First-principles data

| formula | symmetry | experiment | functional | formation energy from the elements [eV per atom] |
|---|---|---|---|---|
| BaFe2Se3 | Pnma, No. 62 | - | DFT-r2SCAN | -1.1 |
| hexagonal WC | P-6m2, No. 187 | formation enthalpy = -38 kJ/mol (298 K) | DFT-PBE | -0.1 |
| KY(TeO3)2 | Pnma | - | rev-vdW-DF2 | -2.0 |
| Tl2CeP2S7 | P21/c | - | OFR2 | -0.8 |
| rock-salt ScN | Fm-3m, No. 225 | formation enthalpy = -313.8 kJ/mol (298.15 K) | vdW-DF3-opt2 | -2.2 |
| RhPb | P6/mmm, No. 191 | formation enthalpy = -33 kJ/mol (high-temperature direct synthesis calorimetry) | BEEF-vdW | 0.0 |
| Rb2CuVS4 | Fddd, No. 70 | - | DFT-PBE | -1.1 |
| Na2Ti2Sb2O | I4/mmm, No. 139 | - | PBE+D3 | -1.1 |
| YAg | Pm-3m, No. 221 | formation enthalpy = -53.6 kJ/mol | DFT-PBE | -0.3 |
| ilmenite-type MgSiO3 | - | formation enthalpy = -1509 kJ/mol (akimotoite, 298 K) | DFT-r2SCAN | -3.0 |
| AlBr3 | P2_1/c, No. 14 | formation enthalpy = -511.28 kJ/mol (single crystal, 298.15 K, calorimetry) | revPBE+D3 | -1.0 |
| orthorhombic perovskite SrZrO3 | Pnma, No. 62 | formation enthalpy = -1768 kJ/mol, or -3.664 eV/atom (orthorhombic perovskite, powder, 298.15 K, emf third-law analysis combined with binary oxide data) | BEEF-vdW | -3.3 |